- Ba2LaRuO6 [R-3, no. 148]: HSE06 (remark: not the ground state) calculated largest energy gap near the Fermi level 2.255 eV, calculated gap between the highest occupied and lowest unoccupied levels 2.255 eV, max. atomic spin moment m_s 1.902 μB; vs measured: Ba2LaRuO6 (P-1): ordered moment 1.96 μB (powder, for Ru, neutron diffraction)